Simulation summary

formula; experimental value; theory; mean atomic volume [Å3/atom]
high quartz (SiO2); volume = 13.23 Å³/atom (diffraction); PBE+D3(BJ); 13.8